Computed values

Compound, Symmetry, Case, Functional, Remark, Result, experiment
ZnCdSeTe, Pm, ε_biax = -1% in the (001) plane, Stillinger-Weber (force field), -, atomic volume 28 A^3/atom, -
rocksalt SrTe, Fm-3m, "+1.6% equibiaxial strain in (001), other strain components zero", DFT-LDA, -, calculated direct band gap 2.245 eV, unstrained SrTe (Fm-3m): smallest direct gap 3.6 eV (optical spectroscopy)
HfAl2BaO6, P4/mmm, -, revPBE, -, atomic volume 11 A^3/atom, -
ordered Cd0.2Hg0.8S, R3m, -, Stillinger-Weber (force field), -, Voigt–Reuss–Hill shear modulus 27.19 GPa; Young's modulus (Voigt–Reuss–Hill average) 71.84 GPa; C11 106.5 GPa; C12 48.56 GPa; C13 45.51 GPa; C33 110.7 GPa, -
Zr2S2SeTe, -, "2D sheet, at the lattice parameters of Mo2S2SeTe", DFT (PBEsol), -, electronic DOS in a window of about ±0.2 eV centered on the Fermi energy 0.772 states/eV per atom, -
WNb, Cmmm, -, TPSS, doubtful: it includes the strain energy of another functional's geometry, energy relative to the P21/m phase 2.30 meV atom⁻¹, -
ZnLiP, F-43m, +0.75% uniaxial deformation along [110], PET-MAD-S 1.6 (machine-learned potential), -, elastic strain energy 0.408 meV atom⁻¹; σ_uniaxial (tensile > 0) 1.055 GPa, -
NbLaO4, P-4m2, -, DFT (PBEsol), -, calculated electronic band gap 1.4 eV, "NbLaO4 (C2/c): optical gap 4.35 eV (from a fit that allows for excitons, at an unstated temperature, by diffuse reflectance, on a powder)"
InH2F, P4/mmm, -0.75% uniaxial deformation along [001], r2SCAN meta-GGA, -, average strain perpendicular to the loading direction 0.064 %, -
NaI, Fm-3m, "-4.5% uniaxial deformation along [111], cell otherwise fixed", DFT (PBEsol), -, electron band mass 0.25 mₑ, -
L21-AlTiNi2, -, -, MS2, doubtful: it includes the strain energy of another functional's geometry, ΔEf -0.6 eV/atom, -
ZrHfSrPbO6, F-43m, -, DFT (PBEsol), without LO-TO splitting, top zone-centre optical mode 855 cm-1, -
ordered In2S1.5Se1.5, R32, ε_biax = -3.6% in the (10-10) plane, DFT (PBE), -, atomic volume 24 A^3/atom, -
ReSSe, P63mc, -, PBE+D3(BJ), -, B0 56 GPa, -
YAlGe, Cmcm, -, TPSS, -, electronic DOS in a window of about ±0.2 eV centered on the Fermi energy 0.258 states/eV per atom, -
α-Bi2SeO5, Aem2, ε_biax = -1.5% in the (100) plane, HSE06 hybrid DFT, -, calculated direct band gap 4.003 eV, -